tetragonal BaLaRuO4 (I4mm) | DFT (r2SCAN) | volume 14.6 Å³ per atom
zinc blende gallium mononitride (F-43m), (110) biaxial strain, ε = +2.4% | DFT (PBEsol) | volume 11.8 Å³ per atom; vs lab value: unstrained GaN (P63mc): volume = 11.52 Å³/atom (diffraction)